Simulation summary

When KBSi2O6 (P212121) is measured, a = 4.704, b = 9.963, c = 10.435 Å (diffraction, on the paper's own axes).
Task: estimate the r2SCAN result for KBSi2O6 (space group P212121, No. 19).
Answer: a-axis length 4.705 Å, cell length b 9.960 Å, c-axis length 10.45 Å, ρ_calc 2.742 g/cm3, mean nearest-neighbour distance 1.649 Å and d_min(K–first shell) 2.679 Å

Q: What does PBEsol give for beta-molybdenum digermanide (space group I4/mmm, No. 139) (remark: without LO-TO splitting)?
A: The highest Γ-point phonon frequency is 277 cm-1.

Task: estimate the PET-MAD-S 1.6 (machine-learned potential) result for β-gallium(III) selenide (space group Cc, No. 9) (-1.5% equibiaxial strain in (100), other strain components zero).
Answer: E_strained − E_unstrained 3.310 meV/atom and average in-plane normal stress (+ tensile, − compressive) -1.463 GPa

Task: estimate the PET-MAD-S 1.6 (machine-learned potential) result for Ge2Si (space group P3m1, No. 156) (under uniaxial strain of -1.5% in the [11-20] direction).
Answer: volume per atom 21.7 Å^3/atom

Q: What does PET-MAD-S 1.6+D3(BJ) (machine-learned potential) give for Ga3AlAsSb3 (space group R3m) (-1.5% biaxial strain in the (0001) plane)?
A: The E_strained − E_unstrained is 4.823 meV/atom and the average in-plane normal stress (+ tensile, − compressive) is -1.993 GPa.

Task: estimate the PBEsol result for YInN2 (space group P3m1, No. 156).
Answer: me* 0.12 m_e

Q: What does PBEsol give for InTlNSb (space group P3m1, No. 156)?
A: The DOS(EF) is 0.433 states/eV per atom.

Experimentally, unstrained MnAu2 (tetragonal, I4/mmm) has a = 3.369, c = 8.756 Å.
Q: What does PBEsol give for MnAu2 (space group I4/mmm, No. 139) (-1.5% (001) biaxial strain) (remark: doubtful)?
A: The c-axis length is 8.877 Å and the largest Mn–ligand distance in the first coordination shell is 3.026 Å.

Q: What does HSE06 give for HgZn2Sn3P6 (space group P-4m2, No. 115) (-3% (001) biaxial strain)?
A: The theoretical energy band gap is 0.90 eV.

Task: estimate the PET-OMat-S (machine-learned potential) result for MoReCo2P2 (space group Pmn21, No. 31) (remark: without LO-TO splitting).
Answer: highest Γ-point phonon frequency 435 cm-1

Task: estimate the PET-OMAD-S (machine-learned potential) result for Cs2PbSnI6 (space group P4/mmm, No. 123).
Answer: formation energy from the elements -1.10 eV per atom

Task: estimate the r2SCAN result for AlH3 (space group R-3c) (-2.4% biaxial strain in the (0001) plane, other dimensions held) (remark: without LO-TO splitting).
Answer: highest Γ-point phonon frequency 2080 cm-1